Calculated properties

* Ca11MgSb9 (space group Iba2): r2SCAN+rVV10 volume 29 Å^3/atom
* Rh2ZnIn (space group Fm-3m): r2SCAN volume 15 Å^3/atom
* CsInS2 (space group C2/c): r2SCAN+rVV10 volume 31 Å^3/atom
* NaCuSnCl6 (space group P-31c): r2SCAN+rVV10 volume 23 Å^3/atom
* La2ONBr (space group C2/m): r2SCAN volume 23 Å^3/atom
* Mn2CoGaC (space group P4/mmm): r2SCAN volume 12 Å^3/atom
* CoPt3 (space group I4/mmm): r2SCAN volume 14 Å^3/atom; vs experiment: CoPt3 (Pm-3m): volume 14.06 Å³/atom (diffraction)
* ZnMnP2O7 (space group P21/c): r2SCAN+U volume 11 Å^3/atom
* InGa2Sn (space group P4/mmm): r2SCAN volume 22 Å^3/atom
* Hf2GeAs (space group P4/mmm): r2SCAN volume 20 Å^3/atom
* URuAsO (space group P4/nmm): r2SCAN volume 16 Å^3/atom
* La2MnTaN5 (space group Cmc2_1): r2SCAN volume 14 Å^3/atom